Calculated properties

[MACE-MPA-0 (machine-learned potential)] Sr3NiN3 [Cmcm] (remark: without LO-TO splitting): highest optical phonon frequency at Γ = 488 1/cm
[PBEsol] Ti4InGaC2 [R-3m, rhombohedral] (remark: without LO-TO splitting): highest optical phonon frequency at Γ = 655 1/cm
[r²SCAN] CoNi5Si3 [I-4m2, tetragonal] (remark: without LO-TO splitting): highest optical phonon frequency at Γ = 420 1/cm
[MACE-MPA-0 (machine-learned potential)] FeIr2Al3 [P4/mmm, tetragonal] (remark: without LO-TO splitting): highest optical phonon frequency at Γ = 365 1/cm
[HSE06+D3(BJ)] C32H34N2O2S2 [P-1, triclinic] (remark: doubtful: the cell isn't fully relaxed; without LO-TO splitting): highest optical phonon frequency at Γ = 3238 1/cm
[PET-MAD-S 1.6 (machine-learned potential)] CuSbTe2 [Amm2, orthorhombic] (remark: without LO-TO splitting): highest optical phonon frequency at Γ = 170 1/cm
[LDA] InSeBr [P63mc, hexagonal] (remark: without LO-TO splitting): highest optical phonon frequency at Γ = 217 1/cm
[MACE-MPA-0 (machine-learned potential)] KYbBr3 [Pm-3m, cubic] (remark: without LO-TO splitting): highest optical phonon frequency at Γ = 151 1/cm
[PBEsol] CuNi7Sn8 [P-3m1, trigonal] (remark: without LO-TO splitting): highest optical phonon frequency at Γ = 273 1/cm
[r2SCAN+D3(BJ)] C8H16N2O8S2 [P-1, triclinic] (remark: without LO-TO splitting): highest optical phonon frequency at Γ = 3400 1/cm
[SevenNet-0 (machine-learned potential)] SrAlGeH [P3m1, trigonal] (remark: without LO-TO splitting): highest optical phonon frequency at Γ = 1001 1/cm; vs observed: highest zone-centre phonon = 1220 cm⁻¹ (powder, FT-IR absorption in a KBr pellet)
[PBEsol] Mn2FeCo [Imm2, orthorhombic] (remark: without LO-TO splitting): highest optical phonon frequency at Γ = 322 1/cm
[HSE06] Y2RePt3Si4 [P-4m2, tetragonal] (remark: without LO-TO splitting): highest optical phonon frequency at Γ = 421 1/cm
[vdW-DF2] Ti2PSn [P63/mmc] (remark: without LO-TO splitting): highest optical phonon frequency at Γ = 366 1/cm
[rev-vdW-DF2] HgBr2 [Cmc21, orthorhombic], at p = 3 GPa (remark: without LO-TO splitting): highest optical phonon frequency at Γ = 160 1/cm
[HSE06+D3] PbZnTe2 [R3m], +2% biaxial strain in the (0001) plane (remark: without LO-TO splitting): highest optical phonon frequency at Γ = 205 1/cm
[PBEsol] Zn2SeO [P-4m2] (remark: without LO-TO splitting): highest optical phonon frequency at Γ = 449 1/cm
[PET-OMat-S (machine-learned potential)] InV4NiSe8 [F-43m, cubic] (remark: without LO-TO splitting): highest optical phonon frequency at Γ = 293 1/cm
[PET-OMat-S (machine-learned potential)] Pb2FeSbO6 [Fm-3m] (remark: not the ground state; without LO-TO splitting): highest optical phonon frequency at Γ = 734 1/cm
[PET-MAD-S 1.6 (machine-learned potential)] In8Pb2AsP3 [Pm, monoclinic] (remark: without LO-TO splitting): highest optical phonon frequency at Γ = 250 1/cm
[PET-OMat-S (machine-learned potential)] MnFe3Pb4 [R3, rhombohedral] (remark: without LO-TO splitting): highest optical phonon frequency at Γ = 184 1/cm
[PBEsol] Hg2Be5S7 [I-4m2] (remark: without LO-TO splitting): highest optical phonon frequency at Γ = 624 1/cm
[PBEsol] CdCr2SnO6 [R3, rhombohedral] (remark: without LO-TO splitting): highest optical phonon frequency at Γ = 604 1/cm
[MACE-MPA-0 (machine-learned potential)] SnZn4O5 [Immm] (remark: without LO-TO splitting): highest optical phonon frequency at Γ = 459 1/cm